DFT results

compound	symmetry	case	functional	remark	result	experimental value
ZrSnS4	P-3m1	-	GW (G₀W₀@PBE)	-	calculated electronic band gap 1.7 eV	-
NbN	I41md	-2.25% biaxial strain in the (001) plane	GW (G₀W₀@PBE)	-	calculated electronic band gap 0.4 eV	unstrained NbN (Fm-3m): band gap 0 eV (a metal, no gap)
FeCo3	P4/mmm	-	r²SCAN	-	near-Fermi-level density of states (DOS, window half-width ≈ 0.2 eV) 0.713 states/eV per atom; mean carrier speed at the Fermi energy 3.875 10⁵ m/s; near-EF spin polarization -63.21 %; largest local magnetic moment (spin contribution) 2.853 μB	-
BaHg2Si2Se7	Pc	-	LDA	doubtful: it includes the strain energy of another functional's geometry	formation enthalpy -0.5 eV per atom	-
NaCl-type tin arsenide	-	-	GGA-PBEsol	-	lattice parameter a 5.717 angstrom; crystal density 6.881 g/cm^3; mean nearest-neighbour distance 2.859 angstrom; minimum first-shell coordination distance d_min of As 2.859 angstrom; maximum first-shell bond length around arsenic 2.859 angstrom	a = 5.69 Å (NaCl type (B1))
ZnSiSe3	Cm	-	rVV10	-	volume 25 Å3/atom	-
tetragonal hafnia	-	-	optB88-vdW	-	volume 11 Å3/atom	HfO2 (P21/c): volume 11.53 Å³/atom (diffraction)
GaSe	-	sheet	r2SCAN+D3(BJ)	without LO-TO splitting	highest-frequency Γ mode without LO–TO splitting 318 cm⁻¹	-
Lu2FeCoC2	Pmmm	+2.4% biaxial strain in the (100) plane	GGA-PBEsol	-	maximum first-shell bond length around iron 1.845 angstrom; perpendicular strain ε⊥ along the (100) normal -0.639 %	-
wurtzite boron nitride	-	(0001) in-plane biaxial strain of -2.25%	GGA-PBE	without LO-TO splitting	highest-frequency Γ mode without LO–TO splitting 1142 cm⁻¹	unstrained BN (hexagonal, AA' stacking, P63/mmc): highest zone-centre phonon 1367 cm⁻¹ (infrared spectroscopy)
SrNi2As2	I4/mmm	-	GGA-PBEsol	-	near-Fermi-level density of states (DOS, window half-width ≈ 0.2 eV) 0.642 states/eV per atom	-
rock-salt ZrN	Fm-3m	+1% uniaxial strain along [001]	GGA-PBE	-	volume 12 Å3/atom	unstrained ZrN (Fm-3m): volume 11.99 Å³/atom (diffraction)